Crystal; Symmetry; Case; Method; Volume [Å³/atom]; experimental value
CoPtNi; Imm2; uniaxially strained by -0.75% along [100]; EAM (force field); 12.0; -
alpha-cristobalite silica; P41212; -; rigid-ion Morse (force field); 13.3; volume = 14.40 Å³/atom (338 K, diffraction)
TaW5Mo2; Pm; (010) plane strained biaxially by +2%; MACE-MPA-0 (machine-learned potential); 16.5; -
alpha-gallium arsenate; -; (11-20) plane strained biaxially by +1.5%; PBE; 14.9; unstrained GaAsO4 (P3121): volume = 13.61 Å³/atom (173 K, diffraction)